Computed values

According to PET-OMat-S (machine-learned potential), intermetallic FeCoNi (I4mm) has a cell volume per atom of 11.1 Å3/atom.

According to PET-MAD-S 1.6 (machine-learned potential), tantalum tungsten nitride (TaWN₂) (Pmm2) has a cell volume per atom of 10.4 Å3/atom.

At the PET-OMAD-S (machine-learned potential) level, ZrTi₂N₂O (I4mm) shows a cell volume per atom of 10.3 Å3/atom.

According to PET-OMat-S (machine-learned potential), CrN (P-6m2) has a cell volume per atom of 8.1 Å3/atom. As measured, CrN (Fm-3m) has a volume of 8.92 Å³/atom (diffraction).

According to GGA-PBE, magnesium zinc oxide (MgZnO₂) (P4̄m2) has a cell volume per atom of 12.2 Å3/atom.

At the MACE-MPA-0 (machine-learned potential) level, Zn₂TeS (P4̄m2) shows a cell volume per atom of 24.9 Å3/atom.

According to MACE-MPA-0 (machine-learned potential), aluminum silicide (Al₃Si) (P6₃/mmc) has a cell volume per atom of 15.5 Å3/atom.

At the PBE+D3(BJ) level, BiSbTe₃ (C2/m) shows a cell volume per atom of 32.6 Å3/atom.

According to DFT-LDA, PbBi2Te4 (R3m) has a cell volume per atom of 33.0 Å3/atom.

At the SevenNet-l3i5 (machine-learned potential) level, tellurium (C2) shows a cell volume per atom of 35.4 Å3/atom. In the lab, Te (P3121) shows a volume of 33.94 Å³/atom (diffraction).

At the MACE-MPA-0 (machine-learned potential) level, HfCoNiSi2 (I-4m2) shows a cell volume per atom of 13.6 Å3/atom.

At the r2SCAN meta-GGA level, intermetallic RuNi (P4/mmm) shows a cell volume per atom of 12.1 Å3/atom.

According to r2SCAN meta-GGA, magnesium zinc oxide (MgZn₃O₄) (Pm) has a cell volume per atom of 11.8 Å3/atom.

At the GGA-PBEsol level, barium zirconium titanium oxide (Ba₂ZrTiO₆) (P4/mmm) shows a cell volume per atom of 13.6 Å3/atom.

According to PBE+D3(BJ), 4H-tin disulfide (P6₃mc) has a cell volume per atom of 22.6 Å3/atom.

At the r2SCAN meta-GGA level, molybdenum chromium germanide (MoCr₂Ge₆) (C222) shows a cell volume per atom of 14.1 Å3/atom.

At the PBE+D3(BJ) level, yttrium indium chloride (YInCl₂) (R3m) shows a cell volume per atom of 25.7 Å3/atom.

At the GGA-PBE level, gold shows a cell volume per atom of 17.9 Å3/atom. Measurements on Au (Fm-3m) find a volume of 16.88 Å³/atom (293 K, diffraction).

According to r2SCAN meta-GGA, tungsten trisulfide (Pm3̄m) has a cell volume per atom of 25.3 Å3/atom.

At the GGA-PBEsol level, intermetallic MnCoPdNi₅ (P4/mmm) shows a cell volume per atom of 11.3 Å3/atom.

At the GGA-PBE level, niobium selenide (NbSe₄) (P4/mcc) shows a cell volume per atom of 23.2 Å3/atom.

At the SevenNet-l3i5 (machine-learned potential) level, zirconium vanadium sulfide (ZrVS₈) (P422) shows a cell volume per atom of 19.5 Å3/atom.

At the GFN1-xTB (tight binding) level, Al₄AsP₃ (Pm) shows a cell volume per atom of 22.8 Å3/atom.

At the GGA-PBE level, cobalt iron phosphide (Co₃Fe₃P₄) (Pmm2) shows a cell volume per atom of 11.7 Å3/atom.